Calculated properties

compound & symmetry & system & observed & method & cell volume per atom [A^3/atom] \\
\hline
Si5C3Ge2 & I-4m2 & +0.8% biaxial strain in the (001) plane & - & GFN1-xTB (tight binding) & 15.3 \\
TiHf2Se6 & C2/m & - & - & r2SCAN+D3(BJ) & 24.8 \\
platinum monogermanide (PtGe) & P3m1 & - & PtGe (Pnma): volume = 16.08 Å³/atom (diffraction) & GGA-PBEsol & 18.4 \\
Cu2GeTe3 & Imm2 & -2.25% uniaxial strain along [001] & - & GGA-PBEsol & 26.0 \\
Ir2MoTi3 & Cmmm & - & - & LDA & 14.4 \\
CsSrH2F & P4/mmm & at 0.5 GPa & - & r2SCAN+D3(BJ)-ATM & 21.7 \\
CdSrSSe & R3m & - & - & r2SCAN+D3(BJ)-ATM & 24.8 \\
LaPd2Ga & P63/mmc & - & - & HSEsol & 20.0 \\